Simulation summary

When alpha-Si$_{3}$N$_{4}$ (P31c, trigonal) (-1% biaxial strain in the (11-20) plane) is calculated with HSE06@PBE, the computed bandgap is 6.0 eV. In experiments on unstrained Si3N4 (P31c), the optical gap is 5.6 eV (powder, diffuse reflectance edge).
When GaAlS3 (Pmn21) is calculated with DFT-PBE, the computed bandgap is 1.3 eV.
When alpha-PbO2-type MgH$_{2}$ (+2% biaxial strain in the (001) plane) is calculated with DFT-PBE, the computed bandgap is 3.7 eV.
When α-CsPbI$_{3}$ (Pm$\bar{3}$m, cubic) (at 1 GPa) is calculated with GW (G₀W₀@PBE), the computed bandgap is 1.8 eV.
When the manganese platinum germanide MnPtGe (P6$_{3}$/mmc, hexagonal) (spins ferromagnetic) is calculated with DFT-PBEsol, the computed bandgap is 0.0 eV.
When the calcium chromium oxide Ca$_{2}$Cr$_{2}$O$_{5}$ (Pbam, orthorhombic) (-1% biaxial strain in the (001) plane) is calculated with DFT-HSE06 (remark: not the ground state), the computed bandgap is 1.8 eV.
We ran WC on the cobalt ruthenium silicide CoRu$_{3}$Si$_{8}$ (Pm$\bar{3}$m, cubic) and found that its computed bandgap is 0.0 eV.
When AlBAs$_{2}$ (R3m, rhombohedral) (+1.5% uniaxial strain along [0001]) is calculated with PBE0@PBE, the computed bandgap is 1.6 eV.
When the indium gallium telluride InGa$_{3}$Te$_{4}$ (P3m1, trigonal) (+2% biaxial strain in the (0001) plane, other dimensions held) is calculated with PBE+D3(BJ) (remark: doubtful: the gap is so narrow that the bands may be crossed or inverted), the computed bandgap is 0.0 eV.
We ran DFT-r2SCAN on CsKH6SnO6 (R3) (+1% biaxial strain in the (0001) plane) and found that its computed bandgap is 4.3 eV.
When orthorhombic tridymite (SiO$_{2}$) (C222$_{1}$, orthorhombic) is calculated with DFT-PBEsol, the computed bandgap is 6.0 eV. Measurements on SiO2 (amorphous, fused silica) find a band gap of 9.0 eV (298 K).
When the calcium magnesium germanide CaMg$_{7}$Ge$_{4}$ (P$\bar{4}$3m, cubic) is calculated with HSEsol, the computed bandgap is 0.8 eV.
When the Ru-Co-Cu-Al compound Ru$_{2}$Co$_{2}$CuAl$_{3}$ (P2/m, monoclinic) (+3% biaxial strain in the (001) plane) is calculated with DFT (LDA), the computed bandgap is 0.0 eV.
When InAlN2 (Cm) (-1.2% biaxial strain in the (100) plane) is calculated with optB88-vdW, the computed bandgap is 1.4 eV. Experiment gives Al0.5In0.5N (alloy, wurtzite, P63mc) an optical gap of 2.56 eV (film, sputtered on sapphire, degenerate n-type 10^20-10^21 cm-3, Burstein-Moss shifted).
When the barium strontium silicide BaSrSi$_{4}$ (P2/m, monoclinic) (+1.5% biaxial strain in the (010) plane) is calculated with DFT-PBEsol, the computed bandgap is 0.0 eV.
When Sn$_{5}$SSe$_{9}$ (P3m1, trigonal) is calculated with HSE06@PBE, the computed bandgap is 1.0 eV.